Simulation summary

Formula, Space group, System, measured, Functional, Remark, Highest-frequency Γ mode without LO–TO splitting [cm-1]
monoclinic Si2H2Cl4, "P21/c, No. 14", -, -, rVV10, without LO-TO splitting, 2212
C28H18N2O2, P21/c, at 3 GPa, "C28H18N2O2 (P21/c) at ambient pressure: highest zone-centre phonon = 3376 cm⁻¹ (powder, infrared absorption in KBr)", r2SCAN+D3(BJ), without LO-TO splitting, 3523
hexagonal Ba3Mn2O3S4, "P63, No. 173", -, -, CHGNet 0.3.0 (machine-learned potential), without LO-TO splitting, 602
LaAuPb, P63mc, -, -, r2SCAN, without LO-TO splitting, 137